With GGA-PBEsol, we obtain for HfV4Mo in Cmmm a compression modulus of 181 GPa.
With HSE06+D3, we obtain for C₄H₈N₂O₄ in C2/m, monoclinic (remark: doubtful: two programs disagree under rVV10) a c of 4.228 Å. In experiments on C4H8N2O4 (C2/m), a = 8.205, b = 10.506, c = 4.146 Å (X-ray diffraction, on the paper's own axes).
Calculations on SiSn in P63mc with GGA-PBEsol yield a volume per atom of 26.9 Å³/atom.
Calculations on Pt₃O₄ (platinum(II,IV) oxide) in Pm3̄n, cubic (under uniaxial strain of -1.5% in the [001] direction) with SG4 (remark: doubtful) yield an electronic density of states near the Fermi level (within about 0.4 eV) of 0.653 states/eV per atom.
Calculations on Sb₂Sr₂Zn in Cmc2₁, orthorhombic with LDA yield a calculated smallest valence-to-conduction band gap at the same k-point of 0.459 eV.
With GGA-PBEsol, we obtain for NiPtSi₂Zr₂ in R3m, rhombohedral a formation energy from the elements of -0.95 eV per atom.
Calculations on AuHg2InS4 in Pmn21 with MACE-MPA-0+D3(BJ) (machine-learned potential) yield a formation energy from the elements of -0.27 eV per atom.
With WC, we obtain for rambergite (manganese sulfide) (6 GPa) (remark: not the ground state) a net spin moment of 0.00 Bohr magnetons per atom.
Calculations on HgPb₄SSe₄ in R3m, rhombohedral with GGA-PBEsol yield a calculated E_gap of 0.46 eV.
Calculations on NiPd₂Sn₄ in Cm, monoclinic (-4.5% biaxial strain in (010), no Poisson relaxation) with GGA-PBEsol yield an electronic density of states near the Fermi level (within about 0.2 eV) of 0.347 states/eV per atom, a strain energy of 71.26 meV atom⁻¹ and a half-trace of the in-plane stress tensor (compression negative) of -14.90 GPa.
With LDA, we obtain for Mn2CoIn in F-43m (remark: doubtful) an electronic density of states near the Fermi level (within about 0.2 eV) of 0.498 states/eV per atom, an average electron speed at the Fermi level of 1.670 10⁵ m/s, a spin polarization near the Fermi level of 38.36 % and a highest spin magnetic moment among all atomic sites of 2.827 μ_B.
With GGA-PBEsol, we obtain for Co₈Fe₄Ge₃Si in Pm3̄m, cubic a volume per atom of 11.1 Å³/atom.
With r²SCAN, we obtain for LaSe₂ (lanthanum diselenide) in Pma2, orthorhombic a lattice parameter a of 8.521 Å, a lattice constant b of 4.274 Å, a c of 8.647 Å, a volumetric mass density of 6.262 g/cm3 and an average nearest-neighbor distance of 2.930 Å.
With GGA-PBEsol, we obtain for Ba₃O₆Pd₂Sr in C2, monoclinic a volume per atom of 16.5 Å³/atom.
With r²SCAN, we obtain for Ge₁₀NbNi₂TaTi₂ in I4/mmm, tetragonal (remark: doubtful: it includes the strain energy of another functional's geometry) a formation energy from the elements of 0.00 eV per atom.
With PET-OMAD-S (machine-learned potential), we obtain for C₃Mo₂V₂ in R3m, rhombohedral a GH of 117.0 GPa, a Young's modulus E in the Hill approximation of 307.4 GPa, an elastic modulus C11 of 454.5 GPa, an elastic modulus C12 of 159.4 GPa, an elastic modulus C13 of 199.3 GPa and an elastic modulus C33 of 451.2 GPa.